Simulation summary

PBE predicts that ZnSiPAs (R3m) (biaxially strained by -1% in the (0001) plane) has a N(E_F) of 0.288 states/eV per atom, a mean Fermi velocity ⟨v_F⟩ of 4.391 10⁵ m/s, a strain energy per atom of 1.995 meV/atom and an average of the two in-plane principal stresses (tension taken as positive) of -1.437 GPa. MACE-MPA-0+D3(BJ) (machine-learned potential) gives Cu₂ZnSnS₄ (copper zinc tin sulfide) (I4̄2m) (ε = +1.6% along [001], all other strain components zero) a strain energy per atom of 1.451 meV/atom and a σ (uniaxial, tension positive) of 1.451 GPa. PBE gives ZrNbN₂ (zirconium niobium nitride) (P4/mmm) (biaxially strained by -2.4% in the (110) plane) a frequency of the lowest Γ-point optical mode (negative values denote imaginary frequencies) of 133.5 cm-1. PET-OMat-S (machine-learned potential) gives CaCd₂ZnO₄ (calcium cadmium zinc oxide) (P3m1) (remark: without LO-TO splitting) a top zone-centre optical mode of 508 cm-1. PBE predicts that Si₇Ge₃Sn₄ (R3m) (remark: doubtful) has an electronic density of states near the Fermi level (within about 0.4 eV) of 0.119 states/eV per atom. r²SCAN gives IrPdNi₂Si₄ (iridium palladium nickel silicide) (Pm) an electronic density of states near the Fermi level (within about 0.2 eV) of 0.257 states/eV per atom. MACE-MPA-0 (machine-learned potential) predicts that ordered Rb₀.₅K₀.₅Cl (P4/mmm) (+0.5% uniaxial strain parallel to [100]) has an atomic volume of 35.2 Å^3/atom. As measured, unstrained Fe3O4 (Fd-3m) has a volume of 10.60 Å³/atom (298 K, diffraction). PBEsol gives Fe₃O₄ (iron oxide) (Fd3̄m) (biaxially strained by +1.6% in the (110) plane) (remark: not the ground state) an atomic volume of 9.5 Å^3/atom. PBE predicts that NaCoO₂ (sodium cobalt oxide) (Pmmn) (remark: doubtful) has a net magnetization of 0.18 μB per atom. vdW-DF-cx gives MgZn₂O₃ (magnesium zinc oxide) (P3m1) (biaxially strained by -0.75% in the (0001) plane) a strain energy per atom of 1.179 meV/atom and an average of the two in-plane principal stresses (tension taken as positive) of -2.080 GPa. r²SCAN gives Ba₂LaNbO₆ (barium lanthanum niobium oxide) (C2/m) (biaxially strained by -1.5% in the (010) plane) a longest center-to-vertex distance in the La coordination polyhedron of 2.381 Å and a relative change in the (010) interplanar spacing of 1.344 %. PBEsol predicts that Ti₂TaCo₃ intermetallic (P4/mmm) has an electronic density of states near the Fermi level (within about 0.2 eV) of 0.938 states/eV per atom. PBE predicts that ordered LiTa₀.₅Nb₀.₅O₃ (R3) has an atomic volume of 11.5 Å^3/atom. Experimentally, unstrained C (diamond, Fd-3m) has a smallest direct gap of 7.4 eV (single crystal, 300 K, type IIa, optical). GFN1-xTB (tight binding) gives C (Fd-3m) (-1.5% uniaxial strain along [110]) a theoretical smallest valence-to-conduction band gap at the same k-point of 5.752 eV. PET-MAD-S 1.6 (machine-learned potential) predicts that K₅NaSe₃ (potassium sodium selenide) (P6̄2m) has an atomic volume of 35.5 Å^3/atom. GFN1-xTB (tight binding) predicts that ordered Mo₀.₇₅W₀.₂₅S₂ (P6̄m2) (remark: doubtful: it relaxed to a cell whose proportions differ from the given one's by over 8%) has a harmonic mean of the directional hole effective masses of 0.862 m0, a polycrystalline shear modulus in the Voigt-Reuss-Hill approximation of 27.12 GPa, a modulus of elasticity (Hill average) of 70.01 GPa, a stiffness matrix element C11 of 162.9 GPa and a stiffness matrix element C12 of 41.55 GPa.